First-principles data

| compound | symmetry | system | functional | remark | result | lab value |
|---|---|---|---|---|---|---|
| In2NP | P3m1 | (11-20) surface plane, 3.8 Å film | PET-OMat-S (machine-learned potential) | - | surface energy σ 0.37 J/m² | - |
| MoRuN2 | P63/mmc | (11-20) surface, 5.8 Å film | PBE | - | average nearest-neighbor distance ⟨d_NN⟩ 2.032 Å; distance between the top and bottom atomic planes of the slab 4.281 Å; shortest nearest-neighbor distance 2.005 Å | - |
| Hg | P63/mmc | - | PBEsol | - | atomic volume 23.9 Å^3/atom | Hg (P21/c): volume 45.13 Å³/atom (diffraction) |
| In5AlN6 | P3m1 | S at the N position (S_N) (site 6 of 6), 1 in 18 | PBEsol | - | unit-cell edge length a 3.495 Å; cell length c 17.16 Å; average of the 4 shortest interatomic distances from the doping site 2.498 Å; relative change in volume per atom 3.260 % | - |
| GaAl5P4Sb2 | P1 | S at the P position (S_P) (site 4 of 4), 1 in 8 | r²SCAN | - | unit-cell edge length a 4.040 Å; unit-cell edge length b 6.577 Å; cell length c 10.70 Å; average of the 4 shortest interatomic distances from the doping site 2.490 Å; relative change in volume per atom 0.369 % | - |
| GaS | R-3m | - | PBE0@PBE | - | computed largest spacing between adjacent energy levels near the Fermi level 2.987 eV; computed ε(lowest unoccupied) − ε(highest occupied) 2.987 eV | GaS (3-layer polytype, R-3m): band gap 2.55 eV (film, room-temperature photoluminescence) |
| ordered Hf0.5Zr0.5N | P4/mmm | (110) surface plane, 9.1 Å film | LDA (VWN) | doubtful: it includes the strain energy of another functional's geometry | surface energy σ 1.92 J/m² | - |
| LiCuH2 | I-42d | - | PBE | - | computed E_g 1.88 eV | - |